{"formula": "MoTc", "sg": "No. 164", "xc": "r2SCAN+rVV10", "V/N [A^3/atom]": 15}
{"formula": "BaCdOS", "sg": "No. 186", "xc": "r2SCAN", "V/N [A^3/atom]": 24}
{"formula": "α-quartz germanium oxide", "measured": "volume = 13.53 Å³/atom (diffraction)", "xc": "r2SCAN", "V/N [A^3/atom]": 14}
{"formula": "InO(NO3)", "sg": "No. 82", "xc": "r2SCAN+rVV10", "V/N [A^3/atom]": 13}
{"formula": "copper(II) tantalate (CuTa2O6)", "sg": "No. 14", "xc": "r2SCAN+U", "V/N [A^3/atom]": 11}
{"formula": "ZnSnP2", "sg": "P-4m2", "xc": "r2SCAN", "V/N [A^3/atom]": 23}
{"formula": "CaSi4(CN2)3N4", "sg": "P2", "xc": "PBE0", "V/N [A^3/atom]": 14}
{"formula": "TmAcSc2O6", "sg": "Pmc21", "xc": "r2SCAN", "V/N [A^3/atom]": 13}
{"formula": "Mn5FeBi6", "sg": "No. 148", "xc": "r2SCAN", "V/N [A^3/atom]": 24}
{"formula": "CaCu2Ga8", "sg": "No. 139", "xc": "r2SCAN", "V/N [A^3/atom]": 17}
{"formula": "La6BiO12", "sg": "R-3", "xc": "r2SCAN", "V/N [A^3/atom]": 17}
{"formula": "ScPtAl", "sg": "No. 62", "xc": "r2SCAN", "V/N [A^3/atom]": 17}
{"formula": "cadmium diphosphide (CdP2)", "sg": "No. 96", "measured": "CdP2 (Pna21): volume = 23.07 Å³/atom (diffraction)", "xc": "r2SCAN+rVV10", "V/N [A^3/atom]": 20}
{"formula": "Ca6C3N2", "sg": "No. 73", "xc": "HSE06", "V/N [A^3/atom]": 19}
{"formula": "Sc6Se3S4", "sg": "No. 146", "xc": "revTPSS", "V/N [A^3/atom]": 20}
{"formula": "KFeF3", "sg": "Pm-3m", "measured": "volume = 13.98 Å³/atom (diffraction)", "xc": "r2SCAN", "V/N [A^3/atom]": 14}